1. MoTaC2 (P3m1): r2SCAN atomic volume 13 Å³ per atom
2. Sn9Si (R3m): LDA elastic stiffness coefficient c33 99.23 GPa, elastic stiffness coefficient c44 26.83 GPa, ν_VRH 0.249, theoretical Vickers hardness (H_v, empirical model) 4.422 GPa, longitudinal sound speed in the polycrystalline material 3.893 km/s, polycrystalline transverse sound velocity 2.250 km/s
3. Ti2V2Ir (I4/mmm): LDA formation energy -0.5 eV atom⁻¹
4. InWN3 (P2_1/m): HSE06 average electron effective mass 0.81 m_e
5. NbCrN (P4/nmm): HSE12s near-Fermi-level density of states (DOS, window half-width ≈ 0.2 eV) 0.296 states/eV per atom
6. Ti4C2GeCd (P-6m2): SevenNet-l3i5 (machine-learned potential) lowest optical-branch frequency at the BZ center (negative for an imaginary mode) 56.03 cm⁻¹
7. rhombohedral ZnIn2S4, +1.5% biaxial strain parallel to (0001), zero out-of-plane strain: HSE06+D3 theoretical bandgap energy 1.2 eV [experiment: unstrained ZnIn2S4 (R3m): band gap 2.99 eV (single crystal, 91 K, optical absorption)]
8. MgCdSn2As4 (I-4): HISS theoretical bandgap energy 1.2 eV
9. CaCu2Se2 (P-3m1): HISS+SOC (remark: without LO-TO splitting) highest optical phonon frequency at Γ 219 cm⁻¹
10. VMoSSe3 (P3m1), fixed NbMoSSe3 cell: LAK net spin moment 0.2 μ_B/atom
11. Ti5Cu (Cmmm): r2SCAN density 5.203 g/cm³, average distance from each atom to its closest neighbor 2.697 Å, unit-cell parameter a 4.239 Å, lattice parameter b 13.34 Å, unit-cell edge length c 3.418 Å, average Cu-site bond length (8 nearest neighbors) 2.690 Å
12. Rb2AgZrOF5 (I4mm): optPBE-vdW atomic volume 19 Å³ per atom
13. HfAs2 (P4/nmm): PBEsol lowest optical-branch frequency at the BZ center (negative for an imaginary mode) 62.45 cm⁻¹
14. CuAgSO4 (I-4): revM06 theoretical direct gap E_g,dir 4.950 eV
15. RbAcSe2 (P6_3/mmc): DD-r2SCANH theoretical bandgap energy 4.2 eV
16. MgGaAlS3Te (P1): PBEsol average electron effective mass 0.28 m_e
17. Sc3In3GaN7 (R3m): PET-OMAD-S (machine-learned potential) (remark: without LO-TO splitting) highest optical phonon frequency at Γ 621 cm⁻¹
18. SrS3 (Pc): HSE06 theoretical bandgap energy 2.3 eV
19. AuCuCoSn (P3m1): HSEsol theoretical bandgap energy 0.0 eV
20. MgYZn2Ga (I-4m2), fixed MgYZn2Pb cell: HSE06 near-Fermi-level density of states (DOS, window half-width ≈ 0.2 eV) 0.456 states/eV per atom
21. HfPt2In (P4/mmm): PET-MAD-S 1.6 (machine-learned potential) (remark: doubtful: it relaxed to a cell whose proportions differ from the given one's by over 8%) atomic volume 18 Å³ per atom
22. LiO (P4_2/mnm), under uniaxial strain of -1.6% in the [100] direction: PET-OMat-S (machine-learned potential) (remark: without LO-TO splitting) highest optical phonon frequency at Γ 842 cm⁻¹ [experiment: unstrained LiO (P63/mmc): highest zone-centre phonon 788 cm⁻¹ (powder, Raman)]
23. Zr3Si4C7 (R3m): r2SCAN (remark: without LO-TO splitting) highest optical phonon frequency at Γ 858 cm⁻¹
24. HfNb2N (P4/nmm): r2SCAN+SOC (remark: doubtful: the average over energy may be far from the value at the Fermi level itself, and can even change the other way) near-Fermi-level density of states (DOS, window half-width ≈ 0.2 eV) 0.748 states/eV per atom
25. RuB2 (Pmmn): mBEEF atomic volume 9 Å³ per atom [experiment: volume 8.97 Å³/atom (diffraction)]
26. Fr2NaBiH2F4 (I4/mmm): r2SCAN average electron effective mass 0.68 m_e
27. AgIn3Sb2Te2 (P-4m2): r2SCAN+SOC atomic volume 35 Å³ per atom
28. CsKH2I4 (I422): r2SCAN (remark: doubtful: two programs disagree under PBEsol; without LO-TO splitting) highest optical phonon frequency at Γ 756 cm⁻¹
29. CdSiN2 (I-42d), under an applied pressure of 4 GPa: r2SCAN lowest optical-branch frequency at the BZ center (negative for an imaginary mode) 130.2 cm⁻¹, lattice thermal conductivity at 300 K, averaged over x, y and z 27.92 W/(m·K), phonon thermal conductivity perpendicular to the c-axis at 300 K 28.82 W/(m·K), lattice thermal conductivity κ_L along c at 300 K 26.12 W/(m·K), average lattice thermal conductivity of the isotopically pure crystal at 300 K 29.84 W/(m·K)
30. CaPd2AsP3 (Imm2), biaxially strained by +1.2% in the (001) plane: BEEF-vdW total energy per atom referenced to zero strain 2.931 meV/atom, average in-plane stress (σ_xx + σ_yy)/2 (tensile > 0) 1.889 GPa
31. RbGaBr6 (P1): r2SCAN formation energy -1.2 eV atom⁻¹
32. MnFe2Al3 (P4/mmm): r2SCAN (remark: doubtful: it relaxed to a cell whose proportions differ from the given one's by over 8%) formation energy -0.2 eV atom⁻¹